Formula, Symmetry, Theory, V/N [A^3/atom], experiment
V2O5, Ama2, DFT-r2SCAN, 13.0, "V2O5 (Pmmn): volume 12.80 Å³/atom (292 K, diffraction)"